## BaCdLa2O5 (Immm)
r2SCAN results
density: 6.577 g/cm³
mean distance to the nearest neighbour: 2.347 Å
lattice constant a: 4.081 Å
lattice constant b: 6.101 Å
lattice constant c: 12.32 Å
mean distance from the Cd site to its 2 nearest neighbours: 2.041 Å

## TaAs2 (P6222)
PBEsol results
density: 11.18 g/cm³
mean distance to the nearest neighbour: 2.772 Å
lattice constant a: 4.834 Å
lattice constant c: 7.285 Å
mean distance from As to its 10 nearest neighbours: 2.794 Å
lab value: TaAs2 (NbAs2 type, C2/m): density 10.34 g/cm³ (X-ray density, X-ray diffraction)

## SrSbNO2 (Ima2)
HSE06 results
density: 6.532 g/cm³
mean distance to the nearest neighbour: 2.133 Å
lattice constant a: 8.203 Å
lattice constant b: 5.628 Å
lattice constant c: 5.625 Å
mean distance from the Sb site to its 6 nearest neighbours: 2.036 Å

## CdGa2GeAs4 (No. 121)
r2SCAN results
density: 5.405 g/cm³
mean distance to the nearest neighbour: 2.468 Å
lattice constant a: 5.809 Å
lattice constant c: 11.37 Å
mean distance from the Ge site to its 4 nearest neighbours: 2.437 Å

## HfAl2 (P6/mmm)
PBEsol results
density: 7.455 g/cm³
mean distance to the nearest neighbour: 2.684 Å
lattice constant a: 4.400 Å
lattice constant c: 3.089 Å
mean distance from the Hf site to its 14 nearest neighbours: 2.989 Å
lab value: HfAl2 (P63/mmc): density 7.532 g/cm³ (X-ray)

## Al4PN3 (No. 221)
r2SCAN results
density: 3.621 g/cm³
mean distance to the nearest neighbour: 2.181 Å
lattice constant a: 4.362 Å
mean distance from N to its 6 nearest neighbours: 2.181 Å
mean distance from P to its 6 nearest neighbours: 2.181 Å

## Y2MoWO8 (No. 5)
r2SCAN results
density: 6.671 g/cm³
mean distance to the nearest neighbour: 1.951 Å
lattice constant a: 6.897 Å
lattice constant b: 10.97 Å
lattice constant c: 5.053 Å
β of the conventional cell: 130.3 °

## NbNi2Si2 (No. 127)
r2SCAN results
density: 7.177 g/cm³
mean distance to the nearest neighbour: 2.431 Å
lattice constant a: 6.862 Å
lattice constant c: 2.618 Å
mean distance from the Nb site to its 14 nearest neighbours: 2.806 Å

## PdPt3S4 (C2/m)
PBEsol results
density: 10.24 g/cm³
mean distance to the nearest neighbour: 2.367 Å
lattice constant a: 11.90 Å
lattice constant b: 3.409 Å
lattice constant c: 6.639 Å
β of the conventional cell: 99.24 °

## Ta2NbRu6Pt3 (C2/m)
r2SCAN results
density: 15.44 g/cm³
mean distance to the nearest neighbour: 2.742 Å
lattice constant a: 9.472 Å
lattice constant b: 5.542 Å
lattice constant c: 6.746 Å
β of the conventional cell: 91.03 °

## LuO2 (No. 2)
r2SCAN results
density: 9.163 g/cm³
mean distance to the nearest neighbour: 1.995 Å
lattice constant a: 3.643 Å
lattice constant b: 5.486 Å
lattice constant c: 6.348 Å
mean distance from the Lu site to its first shell of neighbours: 2.264 Å

## CdZn5O6 (No. 21)
r2SCAN results
density: 5.951 g/cm³
mean distance to the nearest neighbour: 1.992 Å
lattice constant a: 4.645 Å
lattice constant b: 13.85 Å
lattice constant c: 4.643 Å
mean distance from the Cd site to its 4 nearest neighbours: 2.173 Å

## TaNbGe2Si2 (No. 38)
r2SCAN results
density: 8.554 g/cm³
mean distance to the nearest neighbour: 2.719 Å
lattice constant a: 4.710 Å
lattice constant b: 4.710 Å
lattice constant c: 8.319 Å
mean distance from the Nb site to its 10 nearest neighbours: 2.740 Å

## BaRuNiGe2 (No. 119)
r2SCAN results
density: 7.057 g/cm³
mean distance to the nearest neighbour: 2.598 Å
lattice constant a: 4.053 Å
lattice constant c: 12.67 Å
mean distance from the Ni site to its 4 nearest neighbours: 2.387 Å

## Ni10SnGe (C2/m)
r2SCAN results
density: 9.433 g/cm³
mean distance to the nearest neighbour: 2.470 Å
lattice constant a: 7.255 Å
lattice constant b: 7.166 Å
lattice constant c: 5.571 Å
β of the conventional cell: 108.9 °

## LiZnSeCl (No. 160)
r2SCAN results
density: 3.498 g/cm³
mean distance to the nearest neighbour: 2.409 Å
lattice constant a: 3.978 Å
lattice constant c: 19.41 Å
mean distance from the Zn site to its 4 nearest neighbours: 2.419 Å

## In2GaBP4 (Pmm2)
r2SCAN results
density: 4.424 g/cm³
mean distance to the nearest neighbour: 2.236 Å
lattice constant a: 3.807 Å
lattice constant b: 7.638 Å
lattice constant c: 5.604 Å
mean distance from the P site to its first shell of neighbours: 2.257 Å

## YMn2SnSi (Cmcm)
r2SCAN results
density: 5.815 g/cm³
mean distance to the nearest neighbour: 2.645 Å
lattice constant a: 5.998 Å
lattice constant b: 11.16 Å
lattice constant c: 5.895 Å
mean distance from Sn to its 5 nearest neighbours: 2.669 Å

## strontium aluminosilicate (No. 147)
HSE06 results
density: 3.028 g/cm³
mean distance to the nearest neighbour: 1.705 Å
lattice constant a: 5.195 Å
lattice constant c: 7.642 Å
mean distance from the Sr site to its 6 nearest neighbours: 2.609 Å
lab value: c = 7.56 Å (powder XRD); SrAl2Si2O8 (phase not stated): density 3.12 g/cm³

## In4GaAs4Sb (R3m)
r2SCAN results
density: 5.506 g/cm³
mean distance to the nearest neighbour: 2.610 Å
lattice constant a: 4.323 Å
lattice constant c: 53.12 Å
mean distance from the As site to its 4 nearest neighbours: 2.624 Å

## Pb4HgTeSe4 (No. 87)
r2SCAN results
density: 8.321 g/cm³
mean distance to the nearest neighbour: 3.034 Å
lattice constant a: 9.795 Å
lattice constant c: 6.127 Å
mean distance from the Hg site to its 6 nearest neighbours: 3.040 Å

## Ag2NiSn (P4/mmm)
PBEsol results
density: 10.11 g/cm³
mean distance to the nearest neighbour: 2.745 Å
lattice constant a: 3.881 Å
lattice constant c: 4.288 Å
mean distance from the Ag site to its 12 nearest neighbours: 2.843 Å

## HfRuIrIn (No. 216)
r2SCAN results
density: 14.65 g/cm³
mean distance to the nearest neighbour: 2.785 Å
lattice constant a: 6.431 Å
mean distance from the In site to its 8 nearest neighbours: 2.785 Å

## MnRh2Ti (Fm-3m)
r2SCAN results
density: 8.941 g/cm³
mean distance to the nearest neighbour: 2.650 Å
lattice constant a: 6.120 Å
mean distance from the Ti site to its 8 nearest neighbours: 2.650 Å

## Hf3TiRh4As4 (No. 215)
HSE06 results
density: 10.04 g/cm³
mean distance to the nearest neighbour: 2.572 Å
lattice constant a: 5.983 Å
mean distance from Ti to its 4 nearest neighbours: 2.533 Å
mean distance from Hf to its 4 nearest neighbours: 2.610 Å

## Ca2AuB (No. 160)
r2SCAN results
density: 4.697 g/cm³
mean distance to the nearest neighbour: 2.629 Å
lattice constant a: 3.978 Å
lattice constant c: 22.28 Å
mean distance from the Au site to its 3 nearest neighbours: 2.297 Å

## Nb5Ag (P4/mmm)
r2SCAN results
density: 8.800 g/cm³
mean distance to the nearest neighbour: 2.826 Å
lattice constant a: 3.359 Å
lattice constant c: 9.575 Å
mean distance from the Ag site to its 14 nearest neighbours: 3.074 Å

## GdSH (No. 194)
PBEsol results
density: 7.036 g/cm³
mean distance to the nearest neighbour: 2.398 Å
lattice constant a: 3.771 Å
lattice constant c: 7.296 Å
mean distance from the Gd site to its 3 nearest neighbours: 2.177 Å

## MgSbAs (No. 33)
r2SCAN results
density: 3.945 g/cm³
mean distance to the nearest neighbour: 2.605 Å
lattice constant a: 10.56 Å
lattice constant b: 5.938 Å
lattice constant c: 5.933 Å
mean distance from Sb to its 4 nearest neighbours: 2.741 Å

## Ti4Cr4C3N (No. 107)
r2SCAN results
density: 5.822 g/cm³
mean distance to the nearest neighbour: 1.979 Å
lattice constant a: 4.273 Å
lattice constant c: 14.04 Å
mean distance from N to its 6 nearest neighbours: 2.087 Å
mean distance from C to its 6 nearest neighbours: 2.096 Å

## NaCuF2 (No. 166)
HSE06 results
density: 3.436 g/cm³
mean distance to the nearest neighbour: 1.941 Å
lattice constant a: 3.384 Å
lattice constant c: 18.20 Å
mean distance from the Na site to its 6 nearest neighbours: 2.299 Å

## Li2PtH4 (No. 139)
HSE06 results
density: 5.379 g/cm³
mean distance to the nearest neighbour: 1.806 Å
lattice constant a: 4.783 Å
lattice constant c: 5.748 Å
mean distance from the Li site to its 8 nearest neighbours: 2.220 Å